{"compound": "C3H3BrO2", "space_group": "Cmc2_1, no. 36", "system": "under an applied pressure of 1 GPa", "method": "HSE06+D3", "calculated band gap [eV]": 4.08}
{"compound": "Bi2Al2Te3S3", "space_group": "Pm, no. 6", "method": "rVV10", "electron effective mass [m0]": 0.22}
{"compound": "Eu2H3I", "space_group": "P-3m1, no. 164", "method": "mTASK", "maximum atom-resolved spin moment [Bohr magnetons]": 6.751}
{"compound": "alpha-MoB2", "space_group": "P6/mmm", "system": "+3% biaxial strain in the (11-20) plane", "experiment": "unstrained MoB2 (P6/mmm): volume 8.14 Å³/atom (diffraction)", "method": "r2SCAN-L", "cell volume per atom [A^3/atom]": 9.2}